{"formula": "monoclinic GaAl3Sb2As2", "sg": "Pm, No. 6", "case": "+2% uniaxial strain along [010], other dimensions held", "xc": "PET-OMat-S (machine-learned potential)", "remark": "without LO-TO splitting", "highest phonon wavenumber at q = 0 (without LO–TO splitting) [cm^-1]": 333}
{"formula": "trigonal Co2NiSi6", "sg": "P-3m1, No. 164", "case": "-2.4% biaxial strain in the (0001) plane", "xc": "PBEsol", "remark": "without LO-TO splitting", "highest phonon wavenumber at q = 0 (without LO–TO splitting) [cm^-1]": 409}
{"formula": "Rb2CsScF6", "sg": "I4/m", "xc": "r2SCAN", "average electron effective mass [m_0]": 0.52}
{"formula": "orthorhombic CdZnSSe", "sg": "Pmm2, No. 25", "xc": "PBE+D3", "computed band gap E_g [eV]": 1.0, "measured": "Cd0.5Zn0.5S0.5Se0.5 (wurtzite, P63mc): band gap 2.43 eV (film, 300 K, optical transmission)"}
{"formula": "HfSnS2Se2", "sg": "P2/m", "case": "+3% biaxial strain in the (100) plane", "xc": "PBE+D3(BJ)", "strain energy E_s [meV per atom]": 15.07, "mean in-plane stress σ_∥ (positive = tensile) [GPa]": 3.343}
{"formula": "monoclinic TaW2Mo", "sg": "P2/m, No. 10", "case": "-2% uniaxial strain along [010]", "xc": "PBEsol", "DOS within ~0.2 eV of E_F [states/eV per atom]": 0.377, "average Fermi velocity [10⁵ m/s]": 7.750, "strain energy E_s [meV per atom]": 6.851, "applied uniaxial stress (σ > 0 for tension) [GPa]": -6.720}
{"formula": "tetragonal SnZn3Te4", "sg": "P4/mmm, No. 123", "case": "at 2 GPa", "xc": "r2SCAN", "volume [A^3/atom]": 25}
{"formula": "SnSi4C5", "sg": "R3m", "xc": "PET-MAD-S 1.6 (machine-learned potential)", "E_f [eV/atom]": 0.0}